DFT results

monoclinic CaO4 (calcium oxide) (P2/m), (110) surface plane, thickness t = 9.1 Å by r2SCAN (remark: doubtful: the average over energy may be far from the value at the Fermi level itself, and can even change the other way) -> density of states within about 0.2 eV of the Fermi level 1.202 states/eV per atom
GdAlH6 (R-3m) by HSE06 -> calculated band gap 2.74 eV
tetragonal TiIrCoAl intermetallic (P4mm), (110) surface plane, thickness t = 4.3 Å by PBEsol -> calculated band gap 0.00 eV
cubic Hf4AuS8 (hafnium gold sulfide) (F-43m), (001) surface plane, thickness t = 15.6 Å by PBEsol -> work function 4.60 eV
Ta3Au2 (I4/mmm) by OFR2 (remark: doubtful: it includes the strain energy of another functional's geometry) -> formation energy -0.16 eV per atom
Pb5Se2Te3 (C2/m), Na substituting for Pb (next to 6 Se), 1 in 15 by HSE06 -> calculated widest gap near the Fermi level 1.169 eV, calculated gap between filled and empty levels 0.000 eV
orthorhombic Zn8N4HF3 (C222) by r2SCAN (remark: doubtful) -> hole mass (harmonic mean over directions) 0.918 m_e
rhombohedral CuGePS(11-20) (R3m), thickness t = 5.6 Å by HISS (remark: doubtful) -> calculated band gap 0.49 eV
monoclinic KLiMgO2 (potassium lithium magnesium oxide) (C2/m) by r2SCAN -> electron effective mass 0.46 electron masses
trigonal GaAl2BP4(11-20) (P3m1), thickness t = 9.2 Å by SevenNet-l3i5 (machine-learned potential) -> surface energy 0.41 J/m²
cubic TaIrZn2 intermetallic (F-43m), (110) surface plane, thickness t = 10.9 Å by r2SCAN+SOC -> surface energy 2.02 J/m²
In3Al2As4Sb (Imm2), (100) surface, 8.5 Å film by HSE06 -> ionization energy 5.30 eV
SrNi4P2 (P42/mnm) by vdW-DF-cx -> density of states within about 0.4 eV of the Fermi level 0.750 states/eV per atom
tetragonal ThAsS (P4/nmm) by MACE-MPA-0 (machine-learned potential) -> formation energy -1.55 eV per atom
monoclinic PtGeSb(010) (P21/c), thickness t = 12.9 Å by SG4 -> density of states within about 0.2 eV of the Fermi level 0.324 states/eV per atom
orthorhombic BeZn3O4 (beryllium zinc oxide) (Pmn21), Ga substitutional on Zn (GaZn) (site 2 of 2), 1/12 substitution by PBEsol -> substitution energy 0.22 eV
monoclinic Hg6SeSTe4 (Cm) by SCAN (remark: doubtful: it includes the strain energy of another functional's geometry) -> formation energy -0.16 eV per atom
monoclinic ordered GeS0.25Se0.75 (Pm), P substitutional on S (PS) (site 1 of 2), 1/4 substitution by r2SCAN+rVV10 -> substitution energy 1.56 eV
hexagonal CsNiI3 (cesium nickel iodide) (P63/mmc), (10-10) surface plane, thickness t = 13.7 Å by HSEsol (remark: not the ground state) -> calculated band gap 2.40 eV; vs measured: bulk CsNiI3 (P63/mmc): optical gap 1.47 eV (powder, diffuse reflectance)
trigonal PdPtGe (palladium platinum germanide) (P3m1), (11-20) surface plane, thickness t = 8.1 Å by HSE06 (remark: doubtful: it includes the strain energy of another functional's geometry) -> surface energy 1.44 J/m²
tetragonal CrCuAl2 intermetallic (P4/mmm), neutral Cu on the Al site (CuAl), 32-atom simulation cell, with respect to the elemental phases by r2SCAN -> formation energy 0.71 eV
rhombohedral ordered AlAs0.6Sb0.4 (R3m), neutral As monovacancy (VAs) (site 2 of 3), 40-atom simulation cell, with respect to the elemental phases by r2SCAN -> formation energy 4.18 eV
monoclinic In7N3P3As (Cm), Si substitutional on In (SiIn) (site 1 of 7), doped with 7.14% silicon by OFR2 -> density of states within about 0.4 eV of the Fermi level 0.114 states/eV per atom
La2Pd3Zn6 (P31m), neutral Zn interstitial, 33-atom cell by rev-vdW-DF2 -> density of states within about 0.4 eV of the Fermi level 0.472 states/eV per atom
hexagonal SrPtIn intermetallic (P-62m), (10-10) surface plane, thickness t = 6.6 Å by r2SCAN+SOC -> work function 2.61 eV
Co2NiAl5 (I4mm) by v2-sregTM -> calculated band gap 0.00 eV
tetragonal Ti5GeSb2(101) (I4/mcm), thickness t = 9.2 Å by LDA (remark: doubtful: it includes the strain energy of another functional's geometry) -> surface energy 1.78 J/m²
monoclinic Hf2Zr2VS10 (hafnium zirconium vanadium sulfide) (C2/m), Ga substitutional on Zr (Ga(Zr)), 1/4 substitution by r2SCAN+rVV10 (remark: doubtful: it includes the strain energy of another functional's geometry) -> substitution energy 4.31 eV
cubic Co3Si7 (cobalt silicide) (Im-3m), Ge substitutional on Si (GeSi) (4-fold site), 1/28 substitution by HSE06 -> calculated widest gap near the Fermi level 0.434 eV, calculated gap between filled and empty levels 0.434 eV
TiPt8 (I4/mmm) by v2-sregTM -> density of states within about 0.2 eV of the Fermi level 0.915 states/eV per atom
monoclinic Zr5NbC5 (zirconium niobium carbide) (C2/m) by r2SCAN -> volume 13.8 Å³ per atom
HfRu2Ge (Fm-3m), Pb substituting for Ge, 1 in 8 by r2SCAN+rVV10 -> substitution energy 1.70 eV